Computed values

We ran HSE06 on Cu6TaNbTe8 [P-4m2] and found that its double refraction at 248 nm calculated from HSE06 hybrid-functional bands is 0.003 and its index of refraction at λ = 248 nm (HSE06) is 2.18. We ran full matrix elements in PBEsol, on HSE06's bands on ilmenite-type NaNbO3 and found that its μh from full matrix elements is 2 cm² V⁻¹ s⁻¹. When B2 ScPt [Pm-3m] is calculated with PBEsol, the cell volume per atom is 17.3 Å³/atom. Measurements on ScPt (Pm-3m) find a volume of 17.45 Å³/atom (diffraction). We ran r2SCAN on Ga8Te [I4/mmm] and found that its energy width of the hyperbolic regime is 0.00 eV, its metric chroma (C*) is 1, its color coordinate L* is 95.9, its red–green coordinate a* is 0.00, its b* is 1 and its minimum ħω_p over polarizations is 7.82 eV. We ran HSEsol on Ga2GeSe [I-42d] (remark: without LO-TO splitting) and found that its maximum zone-center phonon frequency (no LO-TO splitting) is 304 cm⁻¹. When MgCd3Se4 [P-43m] is calculated with TASK, the computed direct–fundamental bandgap difference (TASK) is 0.00 eV. We ran Boltzmann equation in r2SCAN on BaGaF5 [P212121] and found that its coherence fraction κC/(κP + κC) at 300 K from r2SCAN BTE calculations is 28.05 %, its κph anisotropy ratio (max/min, 300 K, r2SCAN-BTE) is 1.09, its lattice contribution to the thermal conductivity along the least conducting axis at 300 K, calculated by solving the BTE with the r²SCAN functional is 1.20 W/m·K, its mean relative phonon linewidth at 300 K (BTE, r2SCAN) is 4.01 % and its orientationally averaged κ_lat at 300 K from r2SCAN is 1.25 W/m·K. When chalcopyrite LiInTe2 [I-42d] is calculated with r2SCAN+rVV10, the lattice thermal conductivity along the a axis at 300 K from the Boltzmann transport equation with r2SCAN is 3.99 W/m·K, the b-axis κl at T = 300 K obtained by solving the BTE with the r²SCAN functional is 3.99 W/m·K, the κL,c(300 K) from DFT (r2SCAN) + phonon BTE is 5.30 W/m·K, the Λ at κ_cum/κL = 0.5 (r2SCAN phonon BTE, 300 K) is 112.6 nm, the r2SCAN-BTE orientationally averaged lattice thermal conductivity at 300 K in the isotopically pure limit is 4.50 W/m·K and the 4-phonon to total scattering rate ratio for heat-carrying modes (phonon BTE, r2SCAN, 300 K) is 23.8 %. When LiSbTeO6 [R3] (temperature: 600, bands: hse06, carriers: electrons, doping: 19) is calculated with AMSET without the carriers' screening of phonons (r2SCAN's bands fitted to HSE06's, with spin-orbit coupling), the AMSET-predicted Seebeck coefficient α at 600 K for 10¹⁹ cm⁻³ electron doping is -260 μV/K, the AMSET power factor at 600 K and optimal electron doping is 2.0 μW/(cm K²), the peak n-type thermoelectric power factor S²σ at 600 K along the most favorable axis, from AMSET is 2.6 μW/(cm K²), the ratio of the maximum n-type power factor along the best axis to the worst-axis power factor at the same carrier concentration (AMSET, 600 K) is 1.5 and the zT_max (n-type, 600 K, assumed κ_lat) is 0.11. We ran r2SCAN on V8Rh [R-3] and found that its modulus of rigidity (G) is 49 GPa and its Young's modulus E is 136 GPa. We ran r2SCAN on Ti2GaSb3 [P-4m2] and found that its net magnetic moment μ is 0.00 Bohr magnetons per atom. When ErAgTe2 [P-421m] is calculated with r2SCAN+rVV10, the modulus of rigidity (G) is 25 GPa and the Young's modulus E is 63 GPa. When Cu2SiSe3 [Cc] (bands: hse06, direction: fastest, kelvin: 300, field: 20, length: 50, height: 0.75) is calculated with ensemble Monte Carlo (on r2SCAN's valleys corrected by HSE06, with an input set by hand) (remark: with an input chosen by hand, with imaginary phonons left out), the peak electron drift velocity is 1.70 10⁷ cm/s, the E-field to attain 90% of max. electron velocity is 9.5 kV/cm, the electric field at peak electron drift velocity is 15 kV/cm, the electron drift velocity reduction from E_peak to 2E_peak is 24 %, the electron vd (20 kV/cm) is 1.589 10⁷ cm/s and the ensemble-averaged electron energy at a field strength of 20 kV/cm is 0.289 eV. We ran a calculation of the electrons' pair interaction (RPA screening on LDA's bands) on CaRh3C [Pm-3m] and found that its Fermi-surface-averaged screened Coulomb interaction μ is 0.46. When Ca3Cu2(AsO4)4 [P1] is calculated with strained cells' levels (r2SCAN, without spin-orbit coupling), the deformation potential constant E1 for electrons is 1.0 eV. We ran DD-r2SCANH with spin-orbit coupling on orthorhombic ZnGeN2 [Pna21] and found that its computed electronic band gap is 3.68 eV. As measured, it has a band gap of 3.2 eV (powder, diffuse reflectance at room temperature). When SrCd2ZnSe4 [I-4] is calculated with r2SCAN+rVV10, the net magnetic moment μ is 0.00 Bohr magnetons per atom. When Cu2CdGeTe2Se2 (011) [Fmm2] is calculated with r2SCAN+rVV10, the surface energy γ is 0.52 J/m^2. When Gd2HgO4 [P-3m1] is calculated with r2SCAN, the cell volume per atom is 16.5 Å³/atom. When orthorhombic GeS [Pnma] is calculated with r2SCAN+rVV10, the net magnetic moment μ is 0.00 Bohr magnetons per atom. When CaO2 [I4/mmm] is calculated with r2SCAN, the cell volume per atom is 12.0 Å³/atom. We ran r2SCAN on ScRe2 [P63/mmc] and found that its energy width of the hyperbolic regime is 0.00 eV, its color coordinate L* is 83.2, its minimum ħω_p over polarizations is 4.00 eV, its intermediate principal plasma energy normalized to the largest is 0.84, its luminous transmittance in daylight (200 nm film) is 0.00 % and its Q_LSP (−ε′/ε″) at 555 nm is 0.25. When Sc2SbI2 [R-3m] is calculated with r2SCAN+D4, the formation energy per atom is -1.29 eV atom⁻¹. We ran r2SCAN+U on ZnCrF6 [R-3] and found that its maximum phonon frequency ω_max at the Gamma point (no NAC) is 643 cm⁻¹, its fraction of the total IR intensity in the strongest line is 50 %, its IR intensity of the strongest mode is 1626 km/mol per formula unit, its summed intensity of all IR-active modes per unit volume is 34.21 km/mol per Å³ and its ν (strongest IR line) is 576 cm⁻¹.